Mg4Ag15Ga in #123 was studied in DFT-r2SCAN, where its energy of formation equals -0.10 eV per atom.

NaAg2LaCl6 in #148 was studied in r2SCAN+rVV10, where its energy of formation equals -1.77 eV per atom.

Within DFT-r2SCAN, ZrNiP in #187 is found to have an energy of formation of -1.25 eV per atom.

Within r2SCAN+rVV10, Yb2Cu3(TeO3)4Cl4 in #2 is found to have an energy of formation of -1.58 eV per atom.

Cs6PbSe4 in P63mc was studied in r2SCAN+rVV10, where its energy of formation equals -1.25 eV per atom.

Ba4Mg3Zn2 in #12 was studied in DFT-r2SCAN, where its energy of formation equals -0.09 eV per atom.

Within DFT-r2SCAN, Ce6Mg23As in #225 is found to have an energy of formation of -0.19 eV per atom.

C26H42Cl4N4O in P1 was studied in r2SCAN+rVV10, where its energy of formation equals -0.22 eV per atom.

Within DFT-r2SCAN, CaIn4 in #12 is found to have an energy of formation of -0.35 eV per atom.

Within DFT-r2SCAN, K2La4Cu4S9 in C2/m is found to have an energy of formation of -1.66 eV per atom.

RbCdI3·H2O in Cc was studied in r2SCAN+rVV10, where its energy of formation equals -1.09 eV per atom.

Ca2Ir5Ga4 in #69 was studied in DFT-r2SCAN, where its energy of formation equals -0.55 eV per atom.

Within r2SCAN+rVV10, KEuS2 in R-3m is found to have an energy of formation of -1.88 eV per atom.

La5CuBi3 in #193 was studied in r2SCAN+rVV10, where its energy of formation equals -0.90 eV per atom.

C6H14F4N2O2Zr in #2 was studied in r2SCAN+rVV10, where its energy of formation equals -0.97 eV per atom.

KSn2I6 in C2/m was studied in r2SCAN+rVV10, where its energy of formation equals -0.69 eV per atom.

Within DFT-r2SCAN, Co2MnSi in P4/mmm is found to have an energy of formation of -0.41 eV per atom. As measured, Co2MnSi (Fm-3m) has a formation enthalpy of -169 kJ/mol, or -0.439 eV per atom (at 298 K, by direct synthesis calorimetry).

Within r2SCAN+rVV10, HgCd3Cl8 in R-3m is found to have an energy of formation of -1.27 eV per atom.

Co2NiRh3 in Cmmm was studied in DFT-r2SCAN, where its energy of formation equals 0.02 eV per atom.

Within r2SCAN+rVV10, SnSbP in #8 is found to have an energy of formation of 0.06 eV per atom.

Within DFT-r2SCAN, YbPtSn in #189 is found to have an energy of formation of -1.05 eV per atom.

Within r2SCAN+U, CuPtTeO6 in #15 is found to have an energy of formation of -0.90 eV per atom.

LaAg2O4 in #88 was studied in DFT-r2SCAN, where its energy of formation equals -1.49 eV per atom.

K2UCl6 in #2 was studied in r2SCAN+U, where its energy of formation equals -2.20 eV per atom. In experiments on K2UCl6 (phase not stated), the formation enthalpy is -461.8 kcal/mol (298 K).